Calculated properties

We ran GGA-PBE on FeHg₃Al₉Si₅ [P6̄2m, no. 189] and found that its lattice parameter a is 6.845 Å and its unit-cell parameter c is 7.927 Å.

When Cd2SSe [P3m1] is calculated with GGA-PBE, the lattice parameter a is 4.292 Å, the unit-cell parameter c is 28.01 Å, the crystallographic density Dx is 4.992 g/cm^3 and the mean nearest-neighbour distance is 2.604 Å.

We ran LDA on CuAl2-type dimolybdenum boride and found that its lattice parameter a is 5.464 Å, its unit-cell parameter c is 4.699 Å, its crystallographic density Dx is 9.599 g/cm^3 and its mean nearest-neighbour distance is 2.346 Å. When Mo2B (I4/mcm) is measured, a = 5.547, c = 4.739 Å (tetragonal I4/mcm, 0 K) and the density is 9.3 g/cm³.

We ran GGA-PBEsol on MnVO2S2 [Pm] (at 4 GPa) and found that its lattice parameter a is 4.989 Å, its unit-cell parameter b is 2.931 Å, its unit-cell parameter c is 5.023 Å, its crystallographic density Dx is 4.568 g/cm^3, its mean nearest-neighbour distance is 1.960 Å and its minimum first-shell coordination distance d_min of O is 1.762 Å.

When NaSn2As2 [R-3m] (-0.75% biaxial strain in the (0001) plane) is calculated with r²SCAN, the lattice parameter a is 3.997 Å, the unit-cell parameter c is 27.77 Å, the crystallographic density Dx is 5.319 g/cm^3, the mean nearest-neighbour distance is 2.759 Å, the minimum first-shell coordination distance d_min of Sn is 2.680 Å and the longest Sn–X distance (X = first-shell neighbor) is 2.680 Å. Measurements on unstrained NaSn2As2 (R-3m) find a = 4.006, c = 27.581 Å (diffraction).

We ran r²SCAN on ordered Al₀.₇₅In₀.₂₅N [P4̄3m, no. 215] (P-42m order) and found that its lattice parameter a is 4.522 Å, its crystallographic density Dx is 4.521 g/cm^3 and its mean nearest-neighbour distance is 1.937 Å.

When MoSSe [P6₃mc, no. 186] (+0.75% biaxial strain in the (0001) plane) is calculated with PBE+D3(BJ), the lattice parameter a is 3.236 Å, the unit-cell parameter c is 12.34 Å, the crystallographic density Dx is 6.146 g/cm^3, the mean nearest-neighbour distance is 2.449 Å, the minimum first-shell coordination distance d_min of Mo is 2.409 Å and the longest Mo–X distance (X = first-shell neighbor) is 2.529 Å.

When CuIn₂Se₃Br [P1, no. 1] is calculated with GGA-PBE, the lattice parameter a is 5.865 Å, the unit-cell parameter b is 5.969 Å, the unit-cell parameter c is 7.145 Å, the crystallographic density Dx is 4.915 g/cm^3, the mean nearest-neighbour distance is 2.499 Å and the minimum first-shell coordination distance d_min of Br is 2.745 Å.

When ScZnInO₄ [R3m, no. 160] is calculated with GGA-PBEsol, the lattice parameter a is 3.401 Å, the unit-cell parameter c is 26.43 Å, the crystallographic density Dx is 5.443 g/cm^3, the mean nearest-neighbour distance is 2.029 Å, the minimum first-shell coordination distance d_min of In is 2.207 Å and the longest In–X distance (X = first-shell neighbor) is 2.234 Å.

We ran r²SCAN on SrBiSi2 [P4/mmm] (at 0.5 GPa) and found that its lattice parameter a is 4.696 Å, its unit-cell parameter c is 4.412 Å, its crystallographic density Dx is 6.019 g/cm^3, its mean nearest-neighbour distance is 3.222 Å and its ⟨dNN⟩ (Bi site, 12-fold coordination) is 3.255 Å.

When Si₅C₃ [Cm, no. 8] (-0.8% biaxial strain in the (001) plane) is calculated with r²SCAN, the lattice parameter a is 10.64 Å, the unit-cell parameter b is 3.197 Å, the unit-cell parameter c is 5.967 Å, the crystallographic density Dx is 2.921 g/cm^3, the mean nearest-neighbour distance is 1.854 Å and the minimum first-shell coordination distance d_min of Si is 1.867 Å.

When Ca₂SiN₂Cl₂ [C2/m, no. 12] (at 2 GPa) is calculated with GGA-PBE, the lattice parameter a is 10.67 Å, the unit-cell parameter b is 3.886 Å, the unit-cell parameter c is 6.689 Å, the crystallographic density Dx is 2.533 g/cm^3, the mean nearest-neighbour distance is 2.159 Å and the ⟨dNN⟩ (Ca site, 3-fold coordination) is 2.382 Å.

When ordered CdSe₀.₅Te₀.₅ [P3m1, no. 156] is calculated with GGA-PBEsol, the lattice parameter a is 4.447 Å, the unit-cell parameter c is 7.280 Å, the crystallographic density Dx is 5.745 g/cm^3, the mean nearest-neighbour distance is 2.683 Å and the closest interatomic contact involving cadmium is 2.637 Å.

When NiAu₂InSn [P3m1, no. 156] (at 4.5 GPa) is calculated with GGA-PBE, the lattice parameter a is 4.426 Å, the unit-cell parameter c is 5.777 Å, the crystallographic density Dx is 11.63 g/cm^3, the mean nearest-neighbour distance is 2.717 Å, the minimum first-shell coordination distance d_min of Au is 2.712 Å and the longest Au–X distance (X = first-shell neighbor) is 3.220 Å.

We ran GGA-PBEsol on In₅Sn [C2/m, no. 12] (-1.5% biaxial strain in the (010) plane) and found that its lattice parameter a is 16.45 Å, its unit-cell parameter b is 3.500 Å, its unit-cell parameter c is 5.499 Å, its crystallographic density Dx is 7.500 g/cm^3, its mean nearest-neighbour distance is 3.247 Å and its minimum first-shell coordination distance d_min of In is 3.241 Å.

When Fe₃CdSn [R3m, no. 160] (+0.75% biaxial strain in the (0001) plane) is calculated with GGA-PBE, the lattice parameter a is 5.337 Å, the unit-cell parameter c is 19.83 Å, the crystallographic density Dx is 8.120 g/cm^3, the mean nearest-neighbour distance is 2.575 Å, the minimum first-shell coordination distance d_min of Sn is 2.681 Å and the longest Sn–X distance (X = first-shell neighbor) is 3.084 Å.

When Nb₃Cr₂In₄ [P6₃/mcm, no. 193] is calculated with GGA-PBE, the lattice parameter a is 8.450 Å and the unit-cell parameter c is 5.624 Å.

We ran r²SCAN on GeSb₂Se₂Te₂ [Imm2, no. 44] and found that its lattice parameter a is 5.798 Å, its unit-cell parameter b is 6.031 Å, its unit-cell parameter c is 12.07 Å, its crystallographic density Dx is 5.740 g/cm^3, its mean nearest-neighbour distance is 2.689 Å and its minimum first-shell coordination distance d_min of Se is 2.417 Å.

We ran GGA-PBEsol on MgB₂ZrO₆ [R3̄, no. 148] (-2.25% biaxial strain in the (0001) plane) and found that its lattice parameter a is 4.649 Å, its unit-cell parameter c is 15.42 Å, its crystallographic density Dx is 4.024 g/cm^3, its mean nearest-neighbour distance is 1.518 Å, its minimum first-shell coordination distance d_min of Zr is 2.093 Å and its longest Zr–X distance (X = first-shell neighbor) is 2.093 Å.

We ran GGA-PBEsol on Nb₄Zn₃Al₆Si₃ [Pmm2, no. 25] (+1% biaxial strain in the (010) plane) and found that its lattice parameter a is 3.740 Å, its unit-cell parameter b is 7.404 Å, its unit-cell parameter c is 8.772 Å, its crystallographic density Dx is 5.563 g/cm^3, its mean nearest-neighbour distance is 2.625 Å and its minimum first-shell coordination distance d_min of Zn is 2.630 Å.

We ran GGA-PBE on chalcopyrite silver selenogallate [I4̄2d, no. 122] and found that its lattice parameter a is 6.046 Å, its unit-cell parameter c is 11.27 Å, its crystallographic density Dx is 5.411 g/cm^3 and its mean nearest-neighbour distance is 2.513 Å. As measured, it has a = 5.98, c = 10.88 Å (chalcopyrite, 298 K) and a density of 5.741 g/cm³ (tetragonal, single crystal).

When Zr₄CAs₄ [I4/mmm, no. 139] is calculated with GGA-PBEsol, the lattice parameter a is 4.639 Å, the unit-cell parameter c is 21.56 Å, the crystallographic density Dx is 4.843 g/cm^3, the mean nearest-neighbour distance is 2.505 Å, the minimum first-shell coordination distance d_min of As is 2.591 Å and the longest As–X distance (X = first-shell neighbor) is 2.832 Å.

We ran r²SCAN on TiMoSi₂ [Pmm2, no. 25] and found that its lattice parameter a is 3.119 Å, its unit-cell parameter b is 4.001 Å, its unit-cell parameter c is 4.650 Å, its crystallographic density Dx is 5.721 g/cm^3, its mean nearest-neighbour distance is 2.611 Å and its minimum first-shell coordination distance d_min of Mo is 2.607 Å.

When TaFe₄Ni₅Al₂ [P4/mmm, no. 123] is calculated with GGA-PBE, the lattice parameter a is 3.573 Å and the unit-cell parameter c is 11.19 Å.